DFT results

At the PBEsol level, Cd3ZnSe3Te (#8) shows a volume of 28.0 Å³ per atom.

According to HSE06, MgCu2GeTe4 (#121) (+3% biaxial strain parallel to (001)) has a volume of 29.2 Å³ per atom.

At the PET-OMat-S (machine-learned potential) level, LaPt5P (#123) shows a volume of 17.6 Å³ per atom.

According to PBEsol, NiAuAgIn2 (#156) has a volume of 18.6 Å³ per atom.

According to r2SCAN+D3(BJ), VW2S4 (C2/m) has a volume of 16.2 Å³ per atom.

According to HSEsol, HgSb2 (#164) has a volume of 27.6 Å³ per atom.

At the r2SCAN+D3(BJ) level, V6PtZn (#200) shows a volume of 13.2 Å³ per atom.

At the PBEsol level, Ga3AlBP5 (#44) shows a volume of 18.3 Å³ per atom.

At the HSE12s level, rock-salt tin monophosphide shows a volume of 21.0 Å³ per atom.

At the HSE06+D3(BJ) level, copper selenite (#2) (at 4 GPa) (remark: not the ground state) shows a volume of 12.1 Å³ per atom. Measurements on CuSeO3 (P21/c) at ambient pressure find a volume of 13.36 Å³/atom (diffraction).

At the r2SCAN+D4 level, Rb2TeO2F4 (#12) shows a volume of 16.6 Å³ per atom.

According to r²SCAN, Sr2AgCuAs2 (#187) has a volume of 23.7 Å³ per atom.

According to r²SCAN, Cd2SSe (#31) has a volume of 27.0 Å³ per atom.

According to PET-MAD-S 1.6 (machine-learned potential), WZnAl2 (#119) (at 15 GPa) has a volume of 13.4 Å³ per atom.

According to PET-OMat-S (machine-learned potential), WRu (#2) has a volume of 15.0 Å³ per atom.

At the MACE-MPA-0 (machine-learned potential) level, L12 ZrPt3 (+0.75% biaxial strain parallel to (001)) shows a volume of 16.7 Å³ per atom. Experiment gives unstrained ZrPt3 (Pm-3m) a volume of 15.88 Å³/atom (diffraction).

At the PBEsol level, Li4AuCl3 (#221) shows a volume of 17.1 Å³ per atom.

According to PBEsol, In4BiSb3 (P-43m) (+2.4% uniaxial strain along [001]) has a volume of 35.7 Å³ per atom.

According to mBEEF, CsLiCu2Br4 (#23) has a volume of 34.4 Å³ per atom.

According to PBEsol, K2TiH5 (#123) has a volume of 17.1 Å³ per atom.

At the r2SCAN+rVV10 level, TaNbCo6 (#225) (+1% biaxial strain parallel to (110)) shows a volume of 11.7 Å³ per atom.

At the r²SCAN level, BaCaGa4O8 (#44) shows a volume of 13.9 Å³ per atom. When BaCaGa4O8 (Imm2) is measured, the volume is 14.01 Å³/atom (293 K, diffraction).

According to r²SCAN, Hg4Se3Te (R3m) has a volume of 31.0 Å³ per atom.

According to r2SCAN+D3(BJ), TiReS3Se (#156) has a volume of 18.8 Å³ per atom.